DFT results

We ran PET-OMat-S (machine-learned potential) on CoNi₇Si₂Ge₂ (Pm, monoclinic) (+1% biaxial strain parallel to (010)) and found that its E_strain is 1.545 meV atom⁻¹ and its average of the two in-plane principal stresses (tension taken as positive) is 2.157 GPa. We ran DFT (r2SCAN) on Sr₂IrRhZn₄ (Amm2, orthorhombic) and found that its lattice parameter a is 7.368 Å, its b-axis lattice constant is 4.182 Å, its cell length c is 11.06 Å, its density ρ is 7.131 g/cm³, its mean nearest-neighbour (NN) spacing is 2.682 Å and its distance from iridium to the closest atom in its first coordination shell is 2.546 Å. We ran DFT-LDA on Ba₃Mg₂Cu₂As₄ (P3̄m1, trigonal) (remark: doubtful: the gap is so narrow that the bands may be inverted) and found that its hole eff. mass (directional harmonic avg.) is 0.146 m_0. When Si₂H₆O₂S (Cmcm, orthorhombic) is calculated with optB88-vdW, the calculated band gap is 3.4 eV. We ran r2SCAN+D3(BJ) on C₉H₉ClO₃ (P2₁, monoclinic) (at a pressure of 2 GPa) (remark: without LO-TO splitting) and found that its highest optical phonon frequency at Γ is 3250 cm-1. When ZnGeO₃ (P2₁/m, monoclinic) is calculated with rev-vdW-DF2 (remark: doubtful), the hole eff. mass (directional harmonic avg.) is 2.138 m_0. When EuSrTi2O6 (I-42m) (+1.5% biaxial strain in the (001) plane) is calculated with DFT-LDA, the calculated band gap is 0.0 eV. We ran DFT (PBEsol) on WNi₄Ag₃ (I4/mmm, tetragonal) (at the lattice parameters of WPt₄Ag₃) and found that its D(E) averaged from about 0.2 eV below to about 0.2 eV above E_F is 0.631 states/eV per atom, its elastic stiffness coefficient c11 is 115.3 GPa, its elastic stiffness coefficient c12 is 44.70 GPa, its elastic stiffness coefficient c13 is 21.54 GPa, its elastic stiffness coefficient c33 is 0.74 GPa and its elastic stiffness coefficient c44 is 37.00 GPa. We ran HSE06+D3 on C₃H₁₂GaN (R3m, rhombohedral) (at a pressure of 8 GPa) and found that its volume is 7 Å^3/atom. In experiments on C3H12GaN (R3m) at ambient pressure, the volume is 9.78 Å³/atom (150 K, diffraction). We ran HSE12s on Ti₃Sn (Pm3̄m, cubic) (-0.8% biaxial strain parallel to (001)) (remark: doubtful) and found that its average v_F is 2.300 10⁵ m/s. We ran DFT (PBEsol) on FrAgCu₂S₂ (C2/c, monoclinic) (ordered P1̄ structure) (remark: doubtful) and found that its conduction-band effective mass is 0.45 m_0. We ran AM05 on ordered In₀.₂₅Al₀.₇₅Sb₀.₂₅As₀.₇₅ (P3m1, trigonal) and found that its volume is 26 Å^3/atom. When EuNi (Cmcm) (on the lattice of EuPd) is calculated with DFT (PBEsol), the mean nearest-neighbour (NN) spacing is 2.642 Å and the Ni-site bond length averaged over the 9 nearest neighbours is 2.927 Å. We ran rev-vdW-DF2 on PbS (P6₃mc, hexagonal) (remark: doubtful: the gap is so narrow that the bands may be inverted) and found that its hole eff. mass (directional harmonic avg.) is 0.243 m_0. In experiments on PbS (halite, Fm-3m), the hole mass is 0.1 m_e (density-of-states). We ran MACE-MPA-0 (machine-learned potential) on CaAu₅Ga₂ (Immm, orthorhombic) and found that its formation energy from the elements is -0.4 eV/atom. When PtNi2Ge (I-4m2) is calculated with DFT (PBEsol), the volume is 12 Å^3/atom. When Ta₃W₂ (C2/m, monoclinic) is calculated with DFT-LDA, the D(E) averaged from about 0.2 eV below to about 0.2 eV above E_F is 0.822 states/eV per atom. When AuZnGa2 (Cmcm) is calculated with TM, the D(E) averaged from about 0.2 eV below to about 0.2 eV above E_F is 0.266 states/eV per atom. We ran DFT (PBEsol) on Hf2GeAs3 (P-4m2) and found that its formation energy from the elements is -0.8 eV/atom. We ran DFT (PBEsol) on Sn₃P₄ (P4̄3m, cubic) and found that its volume is 24 Å^3/atom. We ran DFT (PBEsol) on LiAlO₂ (I4̄2d, tetragonal) (ordered I4̄2d structure) and found that its calculated band gap is 5.0 eV. We ran DFT (r2SCAN) on WAlO4 (Pmmm) and found that its density ρ is 7.434 g/cm³ and its mean nearest-neighbour (NN) spacing is 1.919 Å. In the lab, WAlO4 (C2/m) shows a density of 7.69 g/cm³ (single crystal). When SrRhGaO₆ (P312, trigonal) is calculated with DFT (r2SCAN), the density ρ is 4.823 g/cm³, the mean nearest-neighbour (NN) spacing is 1.976 Å, the lattice parameter a is 5.131 Å, the cell length c is 5.379 Å and the Rh-site bond length averaged over the 6 nearest neighbours is 1.900 Å. When Fe₂Co₃PtNi₂ (Cmmm, orthorhombic) is calculated with DFT (PBEsol) (remark: without LO-TO splitting), the highest optical phonon frequency at Γ is 276 cm-1.